- tetragonal MgVO2 (#123), temperature: 300: r2SCAN+U (remark: without scattering by spins) r2SCAN+U Boltzmann-transport lattice thermal conductivity κ_l along the highest-κ direction at 300 K 43.63 W m-1 K-1, average lattice thermal conductivity of the isotopically pure crystal at 300 K (BTE, r2SCAN+U) 42.59 W m-1 K-1, BTE-calculated LTC along the a axis at 300 K using r2SCAN+U 43.63 W m-1 K-1, lattice contribution to the thermal conductivity along b at 300 K (Peierls–Boltzmann equation, r2SCAN with a Hubbard U correction) 43.63 W m-1 K-1, c-axis lattice thermal conductivity at 300 K from the Boltzmann transport equation with r2SCAN+U 35.86 W m-1 K-1
- P2-NaCoO2 (#194), temperature: 300, grain: 20: r2SCAN+U r2SCAN+U Boltzmann-transport lattice thermal conductivity κ_l along the highest-κ direction at 300 K 54.30 W m-1 K-1, average lattice thermal conductivity of the isotopically pure crystal at 300 K (BTE, r2SCAN+U) 40.40 W m-1 K-1, relative weight of four-phonon processes in the scattering of heat-conducting phonons at 300 K (r2SCAN+U Boltzmann transport) 8.0 %, r2SCAN+U BTE phonon MFP at 50% thermal conductivity accumulation at 300 K 45.9 nm, BTE-calculated LTC along the a axis at 300 K using r2SCAN+U 54.30 W m-1 K-1, lattice contribution to the thermal conductivity along b at 300 K (Peierls–Boltzmann equation, r2SCAN with a Hubbard U correction) 54.30 W m-1 K-1; vs experiment: NaCoO2 (R-3m): thermal conductivity = 37 W/(m K) (in the basal plane, 300 K)